Computed values

Compound	Space group	Case	Theory	Remark	Result	experiment
tetragonal Ti2Pt2SiGe	P-4m2	-3.6% uniaxial strain along [100]	PET-OMAD-S (machine-learned potential)	-	cell volume per atom 16.7 A^3/atom	-
monoclinic MgRuO3	C2/c	-	r²SCAN+rVV10	-	density of states N(E) averaged over approximately EF ± 0.4 eV 0.306 states/eV per atom; spin polarization near the Fermi level -95.82 %; highest spin moment of any atom 1.766 μ_B	-
tetragonal SrBaRu2O6	I-42m	-	GGA-PBE	-	density 6.782 g/cc; mean nearest-neighbour distance 2.141 Å; lattice parameter a 5.633 Å; cell parameter along the c axis 8.072 Å; mean distance between the barium site and the 4 closest atoms 2.711 Å	-
orthorhombic HfGe2TiO8	Pmm2	+3% uniaxial strain along [010]	DFT-LDA	-	calculated lowest direct bandgap 1.948 eV	-
cubic Ca2ZrTiO6	Fm-3m	-	GGA-PBEsol	-	formation energy -3.22 eV per atom	-
tetragonal TlPbClI2	P4/mmm	-	GGA-PBEsol	-	lattice parameter a 6.233 Å; cell parameter along the c axis 5.461 Å; density 5.486 g/cc; mean nearest-neighbour distance 3.167 Å; min. Pb–1NN distance 2.730 Å; distance from lead to the furthest atom in its first coordination sphere 2.730 Å	-
tetragonal FeCo2PtAl8	P4/mmm	at 4 GPa	GGA-PBE	-	density of states N(E) averaged over approximately EF ± 0.4 eV 0.576 states/eV per atom	-
monoclinic Hf2ZrTiN4	Cm	-3% biaxial strain in the (010) plane	GGA-PBE	-	cell volume per atom 10.8 A^3/atom	-
tetragonal RuO2	P42/mnm	+1% uniaxial strain along [001]	optB88-vdW	-	cell volume per atom 10.7 A^3/atom	unstrained RuO2 (P42/mnm): volume = 10.46 Å³/atom (diffraction)
orthorhombic ZrO2	Pca21	+3% biaxial strain in the (100) plane, other dimensions held	GGA-PBE	-	static dielectric constant κ 40.4	unstrained ZrO2 (phase not stated): static permittivity = 25 (approximate value)
TlGaSb2	P4/mmm	-	PET-OMat-S (machine-learned potential)	doubtful: it relaxed to a cell whose proportions differ from the given one's by over 8%	formation energy 0.11 eV per atom	-
tetragonal Sc2TaVO8	I-4	-2% biaxial strain in the (001) plane	r²SCAN	-	effective mass of electrons 3.38 m_0	-
orthorhombic InBAsP	Pmn21	-	HSE06@PBE	-	calculated lowest direct bandgap 0.822 eV	-
trigonal AuCuSnBi	P3m1	-	WC	-	cell volume per atom 21.8 A^3/atom	-
CdF2	-	two-dimensional structure, +3% biaxial strain in its plane	WC	-	calculated lowest direct bandgap 3.766 eV	-
B2 LuAu	-	-3% biaxial strain in the (111) plane, other dimensions held	r²SCAN	-	mean nearest-neighbour distance 2.957 Å; min. Au–1NN distance 2.957 Å; distance from gold to the furthest atom in its first coordination sphere 3.038 Å	-
LaBiAl2O6	I-42m	at 1.5 GPa	r²SCAN	-	orientationally averaged effective hole mass (harmonic average) 1.220 m_0	-
cubic MgIn3	Pm-3m	-	GGA-PBE	-	density of states N(E) averaged over approximately EF ± 0.2 eV 0.426 states/eV per atom; average Fermi velocity 12.23 10⁵ m/s; GH 6.41 GPa; VRH-averaged elastic modulus E 18.13 GPa; C11 41.60 GPa; C12 32.85 GPa	-
monoclinic YGa3Al4N8	Pm	-	PET-MAD-S 1.6 (machine-learned potential)	-	cell volume per atom 11.6 A^3/atom	-
monoclinic NbPtS4	P2/m	at 6 GPa	GGA-PBEsol	-	density of states N(E) averaged over approximately EF ± 0.2 eV 0.632 states/eV per atom	-
rhombohedral TaMo	R-3m	+1.5% biaxial strain in the (0001) plane	LAK	-	density of states N(E) averaged over approximately EF ± 0.2 eV 0.805 states/eV per atom	-
SiPS3	-	two-dimensional structure	optB86b-vdW	-	ionization potential (IP) 5.62 eV	-
trigonal TaNb2Si3C6	P3m1	-	GGA-PBE	doubtful: it includes the strain energy of another functional's geometry	formation energy -0.03 eV per atom	-
tetragonal BaCrSb2	I4/mmm	-0.8% uniaxial strain along [001]	GGA-PBEsol	-	lattice parameter a 4.335 Å; cell parameter along the c axis 24.44 Å; density 6.261 g/cc; mean nearest-neighbour distance 2.986 Å; min. Sb–1NN distance 2.695 Å; distance from antimony to the furthest atom in its first coordination sphere 3.065 Å	-
tetragonal K6O2BrI	P4/mmm	-	GW (G0W0 from PBE)	-	calculated lowest direct bandgap 1.960 eV	-
monoclinic Lu2Si2O7	C2/m	+2.4% uniaxial strain along [100]	GGA-PBEsol	-	distance from oxygen to the furthest atom in its first coordination sphere 1.647 Å; average lateral strain -0.802 %	-
tetragonal NaYBi	I4/mmm	-4.5% biaxial strain in the (001) plane, other dimensions held	revPBE	-	density of states N(E) averaged over approximately EF ± 0.2 eV 0.557 states/eV per atom; E(ε) − E(0) 44.70 meV atom⁻¹; average in-plane normal stress (+ tensile, − compressive) -5.491 GPa	-
trigonal Sn2S3Se	P3m1	+2% biaxial strain in the (0001) plane, other dimensions held	PBE+D3(BJ)	-	calculated lowest direct bandgap 1.067 eV	-
Mn2Fe4CdPb	R-3m	-	MACE-MPA-0 (machine-learned potential)	-	lowest ω_opt(Γ) (< 0 if imaginary) 56.84 cm⁻¹	-
tetragonal InGaY2N4	P-42m	-	r²SCAN	-	cell volume per atom 15.7 A^3/atom	-
orthorhombic CrTaNbC3	Amm2	spins ferromagnetic	r²SCAN	doubtful: it includes the strain energy of another functional's geometry	formation energy -0.46 eV per atom	-
rhombohedral ZnZrH6	R-3m	at 20 GPa	GGA-PBE	doubtful	density of states N(E) averaged over approximately EF ± 0.2 eV 0.047 states/eV per atom	-